With r2SCAN, we obtain for the (100) surface of La2Fe2O3S2 (I4/mmm) (7.9 Å film) (remark: doubtful) a surface energy of 1.01 J/m2.
With AM05, we obtain for the NbTe4 (1 0 0) surface (P4/mcc, No. 124) (thickness t = 6.5 Å) a surface energy of 0.12 J/m2.
Experiment gives FeMoO4 (C2/m) a highest zone-centre phonon of 926 cm⁻¹ (nanostructure, Raman). Calculations on wolframite-type FeMoO4 with PBEsol (remark: without LO-TO splitting) yield a highest zone-center phonon of 730 cm-1.
Calculations on a sheet of VSnS4 (P2/c, No. 13) (1 layer thick) with LDA (remark: doubtful: it includes the strain energy of another functional's geometry) yield a formation energy of -0.63 eV/atom.